crystal & symmetry & case & method & volume per atom [A^3/atom] & lab value \\
\hline
HgS (mercury sulfide) & P6$_3$/mmc & - & r2SCAN & 26.1 & HgS (F-43m): volume = 25.05 Å³/atom (diffraction) \\
HfTiV$_2$N$_4$ & Pmm2 & - & GFN1-xTB (tight binding) & 8.6 & - \\
Ta2Pt2SiGe & Pm & - & r2SCAN+rVV10 & 15.7 & - \\
Mn$_7$Co & R$\bar{3}$m & - & HISS & 17.4 & - \\
Y5Cu4Al & P4/mmm & - & PET-OMat-S (machine-learned potential) & 21.4 & - \\
Lu$_2$Nb$_2$SiO$_9$ & C2/m & - & PBEsol & 11.8 & - \\
Pb$_3$HgTe$_4$ & P4/mmm & - & rMS-RPBEl & 33.1 & - \\
PtRuGeSi & Pm & - & BLYP & 16.3 & - \\
Mg$_2$LaZnP$_3$ & P6$_3$/mmc & - & PET-OMAD-S+D3(BJ) (machine-learned potential) & 21.4 & - \\
BaScCuSe$_3$ & Cmcm & +1.5% [100] uniaxial strain & PBEsol & 23.4 & - \\
MoCu$_2$B$_4$ & Immm & +0.75% [010] uniaxial strain & PET-OMat-S (machine-learned potential) & 9.0 & - \\
Hf5RhRu4 & P4/mmm & - & r2SCAN & 16.8 & - \\